Li2PdIn (F-43m, No. 216) by GGA-PBE => unit cell dimension a 6.408 Å, density ρ 5.935 g cm⁻³, avg. NN distance r_NN 2.775 Å, minimum first-shell coordination distance d_min of Pd 2.775 Å, longest Pd bond length in the first coordination shell 2.775 Å
FeI2 (P-3m1), +2% uniaxial strain along [11-20] by r²SCAN+rVV10 => unit cell dimension a 4.006 Å, unit-cell parameter c 6.699 Å, density ρ 5.455 g cm⁻³, avg. NN distance r_NN 2.803 Å, minimum first-shell coordination distance d_min of I 2.803 Å, longest I bond length in the first coordination shell 2.835 Å [experiment: unstrained FeI2 (CdI2 type (C6), P-3m1): a = 4.05, c = 6.76 Å; unstrained FeI2 (P-3m1): density 5.32 g/cm³]
ZrTiSi2 (Pmn21), at 5 GPa by GGA-PBE => unit cell dimension a 3.691 Å, cell parameter along the b axis 6.683 Å, unit-cell parameter c 5.132 Å, density ρ 5.122 g cm⁻³, avg. NN distance r_NN 2.518 Å, minimum first-shell coordination distance d_min of Si 2.417 Å
Dy7V4InGe12 (P4/m, No. 83) by GGA-PBE => unit cell dimension a 10.82 Å, unit-cell parameter c 4.204 Å
GeSiO4 (C2, No. 5), C2 configuration, 75% heteroatomic pairs by GGA-PBE => unit cell dimension a 5.172 Å, cell parameter along the b axis 8.813 Å, unit-cell parameter c 8.536 Å, density ρ 2.815 g cm⁻³, avg. NN distance r_NN 1.664 Å
LiMn3O4 (C2/m, No. 12) by PBE+U => unit cell dimension a 6.301 Å, cell parameter along the b axis 8.428 Å, unit-cell parameter c 6.334 Å, β (conventional cell) 93.20 deg
wurtzite AlP (P63mc) by r²SCAN => unit cell dimension a 3.862 Å, unit-cell parameter c 6.346 Å, density ρ 2.348 g cm⁻³, avg. NN distance r_NN 2.367 Å, minimum first-shell coordination distance d_min of P 2.367 Å, longest P bond length in the first coordination shell 2.377 Å [experiment: AlP (F-43m): density 2.42 g/cm³]
TiTa7Al2C6 (P3m1, No. 156), biaxial ε_∥ = -0.5%, (0001) plane by r²SCAN => unit cell dimension a 3.105 Å, unit-cell parameter c 24.22 Å, density ρ 11.83 g cm⁻³, avg. NN distance r_NN 2.264 Å, minimum first-shell coordination distance d_min of C 2.115 Å, longest C bond length in the first coordination shell 2.245 Å
WMoS3Se, sheet by GGA-PBEsol => unit cell dimension a 3.177 Å, cell parameter along the b axis 5.495 Å, avg. NN distance r_NN 2.412 Å, thickness d from the bottommost to the topmost atom 3.278 Å
MnCoPt3Pd3 (P-4m2, No. 115), uniaxial strain ε = -1.2% along [001] by GGA-PBE => unit cell dimension a 3.915 Å, unit-cell parameter c 7.723 Å, density ρ 14.28 g cm⁻³, avg. NN distance r_NN 2.739 Å, minimum first-shell coordination distance d_min of Mn 2.768 Å, longest Mn bond length in the first coordination shell 2.772 Å
PtHgIn (P3m1, No. 156), biaxial ε_∥ = -2.4%, (0001) plane by r²SCAN => unit cell dimension a 4.460 Å, unit-cell parameter c 11.40 Å, density ρ 12.95 g cm⁻³, avg. NN distance r_NN 2.746 Å, minimum first-shell coordination distance d_min of Hg 2.747 Å, longest Hg bond length in the first coordination shell 3.297 Å
Rb2AuVF8 (Immm, No. 71) by PBE+U => unit cell dimension a 5.467 Å, cell parameter along the b axis 6.542 Å, unit-cell parameter c 12.37 Å
stannite-type CuZn2GaS4, uniaxial strain ε = -1% along [001] by GGA-PBEsol => unit cell dimension a 5.339 Å, unit-cell parameter c 10.49 Å, density ρ 4.357 g cm⁻³, avg. NN distance r_NN 2.286 Å, minimum first-shell coordination distance d_min of Ga 2.290 Å, longest Ga bond length in the first coordination shell 2.290 Å [experiment: unstrained CuZn2GaS4 (I-42m): a = 5.363, c = 10.587 Å (299 K, diffraction)]
LiZn2O3 (C2/c, No. 15), uniaxial strain ε = -2.4% along [010] by r²SCAN => unit cell dimension a 5.260 Å, cell parameter along the b axis 8.627 Å, unit-cell parameter c 9.734 Å, density ρ 5.629 g cm⁻³, avg. NN distance r_NN 2.016 Å, minimum first-shell coordination distance d_min of Li 2.083 Å
MoTe2, sheet by GGA-PBE => unit cell dimension a 3.567 Å, avg. NN distance r_NN 2.743 Å, thickness d from the bottommost to the topmost atom 3.624 Å
Mn5CdSe (P4/mmm, No. 123) by GGA-PBEsol => unit cell dimension a 3.820 Å, unit-cell parameter c 6.820 Å, density ρ 7.776 g cm⁻³, avg. NN distance r_NN 2.508 Å, minimum first-shell coordination distance d_min of Cd 2.698 Å, longest Cd bond length in the first coordination shell 2.701 Å